Computed values

1. ordered In0.5Ga0.5O (space group I4/mcm): HSE06+D3 mean atomic volume 15 A^3/atom
2. monoclinic AsSi: r²SCAN+rVV10 mean atomic volume 23 A^3/atom
3. alpha-Hg2MoO4: r2SCAN meta-GGA mean atomic volume 16 A^3/atom
4. Al3CaF12NO (space group R3m): r²SCAN+rVV10 mean atomic volume 15 A^3/atom
5. As2SnSr (space group I-42d): HSE06+D3 mean atomic volume 28 A^3/atom
6. ScGaO3 (space group Pna21): r2SCAN meta-GGA mean atomic volume 11 A^3/atom
7. Ag3CdIn4 (space group Amm2): r²SCAN+rVV10 mean atomic volume 21 A^3/atom
8. Br4Cs2Zn (space group Pnma): r²SCAN+rVV10 mean atomic volume 37 A^3/atom; vs experiment: volume 38.24 Å³/atom (diffraction)
9. phe-BeN4P2: r2SCAN meta-GGA mean atomic volume 9 A^3/atom
10. In2NTi6 (space group I4/mmm): r2SCAN meta-GGA mean atomic volume 16 A^3/atom
11. rock-salt FeN: r2SCAN meta-GGA mean atomic volume 9 A^3/atom; vs experiment: FeN (F-43m): volume 9.99 Å³/atom (diffraction)
12. Re6RuOs (space group P-6m2): r2SCAN meta-GGA mean atomic volume 14 A^3/atom
13. ordered Ba0.5Ca0.5Al4 (space group P4/mmm): r2SCAN meta-GGA mean atomic volume 22 A^3/atom
14. N3YZr2 (space group P4/nmm): r2SCAN meta-GGA mean atomic volume 13 A^3/atom
15. Tl3SbS3 (space group R3m): r²SCAN+rVV10 mean atomic volume 28 A^3/atom
16. K2NiZn6 (space group P321): r2SCAN meta-GGA mean atomic volume 26 A^3/atom